Simulation summary

Au4 In3 Mn1 [I4/mmm] was studied in DFT (r2SCAN), where its density of states within about 0.2 eV of the Fermi energy equals 0.322 states/eV per atom, its spin polarization near the Fermi level equals -17.18 % and its largest on-site spin moment equals 4.130 Bohr magnetons.
Fe1 Ge1 Mn1 [Pmmn] (+2.4% equibiaxial strain in (001)) was studied in SCAN+rVV10, where its density of states within about 0.2 eV of the Fermi energy equals 0.479 states/eV per atom, its spin polarization near the Fermi level equals -35.76 % and its largest on-site spin moment equals 3.235 Bohr magnetons.
Within LDA (VWN), Bi1 In2 Ni3 [P6/mmm] (+2.25% equibiaxial strain in (0001)) is found to have a density of states within about 0.2 eV of the Fermi energy of 0.754 states/eV per atom.
Within LAK, Ag3 Ca4 Rh1 [R-3m] is found to have a density of states within about 0.2 eV of the Fermi energy of 0.448 states/eV per atom.
Ni3 Si4 [C2/m] (+1.2% equibiaxial strain in (010)) was studied in DFT-PBEsol (remark: doubtful: the k-mesh, or the interpolation on it, may be too coarse), where its density of states within about 0.2 eV of the Fermi energy equals 0.323 states/eV per atom.
Al1 Ca3 N1 Sb2 [Immm] was studied in DFT-PBEsol, where its density of states within about 0.2 eV of the Fermi energy equals 0.122 states/eV per atom.
kotulskite (PdTe) was studied in rVV10, where its density of states within about 0.2 eV of the Fermi energy equals 0.540 states/eV per atom and its mean Fermi speed equals 5.557 10⁵ m/s.
Within DFT (r2SCAN), Bi2 Ge1 Se2 Te2 [R-3m] (at 4 GPa) is found to have a density of states within about 0.2 eV of the Fermi energy of 0.414 states/eV per atom.
Within DFT (LDA), Ge4 Hf1 Ti3 [Pmmm] (+2.25% [100]/[010] shear strain) is found to have a density of states within about 0.2 eV of the Fermi energy of 0.547 states/eV per atom, an energy relative to the unstrained structure of 0.902 meV atom⁻¹ and a shear stress σs of 0.805 GPa.
Al3 Hf2 Zr2 [P6/mmm] (-1% equibiaxial strain in (0001)) was studied in N12, where its density of states within about 0.2 eV of the Fermi energy equals 0.520 states/eV per atom, its energy relative to the unstrained structure equals 3.465 meV atom⁻¹ and its avg. in-plane stress (+ = tension) equals -2.638 GPa.
Zr6SiAs2 [P-62m] (on the lattice of Zr6SiSb2) was studied in BEEF-vdW, where its density of states within about 0.2 eV of the Fermi energy equals 0.453 states/eV per atom.
Within BEEF-vdW, Sc5Rh4Pd [P4/mmm] (on the lattice of Sc5Co4Pd) is found to have a density of states within about 0.2 eV of the Fermi energy of 0.462 states/eV per atom.
Within WC, Mg1 Pt6 Zn1 [Fm-3m] (-0.8% equibiaxial strain in (111)) is found to have a density of states within about 0.2 eV of the Fermi energy of 0.877 states/eV per atom.
Within PBEsol+SOC, Ga2 Pu1 [P6/mmm] (ε_biax = +2.25% in the (11-20) plane, all other strains zero) is found to have a density of states within about 0.2 eV of the Fermi energy of 2.010 states/eV per atom, a largest on-site spin moment of 4.767 Bohr magnetons and a maximum absolute local orbital moment of 2.358 Bohr magnetons.
Au1 Ba1 Ge2 Pd1 [I-4m2] was studied in DFT-PBEsol, where its density of states within about 0.2 eV of the Fermi energy equals 0.571 states/eV per atom.
Mn5 W1 Zr4 [P4/mmm] (with the lattice vectors of Ti4WMn5) was studied in optPBE-vdW, where its density of states within about 0.2 eV of the Fermi energy equals 0.802 states/eV per atom, its spin polarization near the Fermi level equals -12.38 % and its largest on-site spin moment equals 0.295 Bohr magnetons.
Within DFT-PBEsol, NiFe [Pm-3m] is found to have a density of states within about 0.2 eV of the Fermi energy of 1.588 states/eV per atom, a mean Fermi speed of 2.633 10⁵ m/s, a spin polarization near the Fermi level of -78.92 %, a largest on-site spin moment of 2.768 Bohr magnetons and an energy per atom referenced to the P42/mmc structure of 145.9 meV atom⁻¹. In experiments on Fe0.5Ni0.5 (alloy, Fm-3m), the ordered moment is 2.6 μB (for Fe, neutron diffraction and magnetometry).
Within DFT-PBEsol, InGa3N3Sb [Cm] (-2.4% biaxial strain in the (001) plane) is found to have a density of states within about 0.2 eV of the Fermi energy of 0.188 states/eV per atom and an avg. in-plane stress (+ = tension) of -2.030 GPa.
TiZr2Se3Te3 [P3m1] (on the lattice of HfZr2Se3Te3) was studied in rev-vdW-DF2, where its density of states within about 0.2 eV of the Fermi energy equals 0.424 states/eV per atom.
Hg1 V1 [Pm-3m] was studied in WC (remark: not the ground state), where its density of states within about 0.2 eV of the Fermi energy equals 1.498 states/eV per atom, its mean Fermi speed equals 2.658 10⁵ m/s, its spin polarization near the Fermi level equals 18.55 % and its largest on-site spin moment equals 1.688 Bohr magnetons.
Within SCAN, S3 Sn1 Sr1 [Pm-3m] is found to have a density of states within about 0.2 eV of the Fermi energy of 0.404 states/eV per atom.
cubic CoO [Fm-3m] (-0.8% equibiaxial strain in (110)) was studied in PBEsol+SOC (remark: not the ground state), where its density of states within about 0.2 eV of the Fermi energy equals 1.943 states/eV per atom, its largest on-site spin moment equals 2.376 Bohr magnetons and its maximum absolute local orbital moment equals 0.185 Bohr magnetons. In experiments on unstrained CoO (Fm-3m), the ordered moment is 3.864 μB (for Co, 100 K, neutron powder diffraction).
rock-salt YS was studied in AM05, where its density of states within about 0.2 eV of the Fermi energy equals 0.455 states/eV per atom and its mean Fermi speed equals 8.716 10⁵ m/s.
Within DFT (r2SCAN), Pb1 S2 Zn1 [P4/mmm] (with the lattice vectors of PbZnSe2) is found to have a density of states within about 0.2 eV of the Fermi energy of 0.180 states/eV per atom and a mean Fermi speed of 6.476 10⁵ m/s.
Ag3 Al5 Ir1 Ru1 [Cm] was studied in BEEF-vdW, where its density of states within about 0.2 eV of the Fermi energy equals 0.321 states/eV per atom.
BiBr2I [P63/mmc] was studied in r²SCAN+rVV10 (remark: doubtful), where its density of states within about 0.2 eV of the Fermi energy equals 0.834 states/eV per atom.
Within LAK, NiInSn [F-43m] is found to have a density of states within about 0.2 eV of the Fermi energy of 0.364 states/eV per atom and a mean Fermi speed of 9.573 10⁵ m/s.
As1 Cs1 Cu1 [C2/m] (-1.5% equibiaxial strain in (100)) was studied in hybrid DFT (HSE06), where its density of states within about 0.2 eV of the Fermi energy equals 0.278 states/eV per atom.
HfTaVN3 [P3m1] (on the lattice of HfTaNbN3) was studied in DFT (r2SCAN), where its density of states within about 0.2 eV of the Fermi energy equals 0.613 states/eV per atom.
Ag1 Al1 Ga2 La1 [I-4m2] was studied in DFT-PBEsol, where its density of states within about 0.2 eV of the Fermi energy equals 0.255 states/eV per atom, its GH equals 53.84 GPa, its Hill-averaged Young's modulus equals 133.9 GPa, its second-order elastic constant C11 equals 146.0 GPa, its second-order elastic constant C12 equals 45.69 GPa and its second-order elastic constant C13 equals 61.86 GPa.
Within DFT (r2SCAN), Mo2 Ti1 V5 [I4/mmm] is found to have a density of states within about 0.2 eV of the Fermi energy of 1.503 states/eV per atom.
Within SCAN, C1 N2 Nb1 W2 [Amm2] (uniaxial [100] strain of -3%, laterally clamped) is found to have a density of states within about 0.2 eV of the Fermi energy of 0.290 states/eV per atom.